Calculated properties

[HSE06] Na2BaSn (space group P63mc): calculated energy gap = 0.53 eV
[r2SCAN0] K2LiAlF6 (space group P-3m1): calculated energy gap = 11.49 eV
[HSE06] Cs3Ho2F9 (space group R3m) (remark: 4f levels left out): calculated energy gap = 8.87 eV
[r2SCAN+U] NbMo2F9 (space group P-3m1): calculated energy gap = 0.54 eV
[r2SCAN] Zn2TaN3 (space group Cmc21): calculated energy gap = 2.66 eV; vs measured: Zn2TaN3 (alloy, P63mc): band gap 2.4 eV (film, UV-Vis absorption)
[HSE06] LiCH3 (space group I-43m): calculated energy gap = 4.73 eV
[PBE] TlPbVS4 (space group I222): calculated energy gap = 1.91 eV
[r2SCAN+U+rVV10] Sr2MnSbO6 (space group I4/m): calculated energy gap = 0.77 eV
[r2SCAN+rVV10] CsTaO2F2 (space group P4/mmm): calculated energy gap = 2.53 eV
[r2SCAN] Lu3Mg2CrS8 (space group R-3m): calculated energy gap = 1.74 eV
[PBE] LiCu3TiS4 (space group P-43m): calculated energy gap = 1.54 eV; vs measured: band gap 2.23 eV (powder, diffuse reflectance)
[HSE06] NaLi2As (space group Fm-3m): calculated energy gap = 1.74 eV
[r2SCAN] Na14Bi5 (space group I-4): calculated energy gap = 0.00 eV
[HSEsol] RaSrI4 (space group Pmn21): calculated energy gap = 4.20 eV
[r2SCAN] RaSrHf2O6 (space group P4/mmm): calculated energy gap = 4.20 eV
[HSE06] RaBiO2Br (space group Cmcm): calculated energy gap = 4.08 eV
[HSE06] Hg2Pd2Se3S (space group P1): calculated energy gap = 1.31 eV
[r2SCAN] Fe3RuSi4 (space group R3): calculated energy gap = 0.00 eV
[r2SCAN] MgMn6In4Ge2 (space group Amm2): calculated energy gap = 0.00 eV
[HSE06] CaLuCuTe3 (space group R3m): calculated energy gap = 1.25 eV
[r2SCAN] PdBi (space group R3): calculated energy gap = 0.00 eV; vs measured: PdBi (orthorhombic, Cmc21): band gap 0 eV (a metal, no gap)
[HSE06] YGaWO6 (space group P312): calculated energy gap = 4.32 eV
[r2SCAN+rVV10] Sn2GeBr5 (space group P-3m1): calculated energy gap = 0.00 eV
[GW (G0W0 from r2SCAN)] LuHf2TaO8 (space group Cmc21), start: r²SCAN: calculated energy gap = 6.06 eV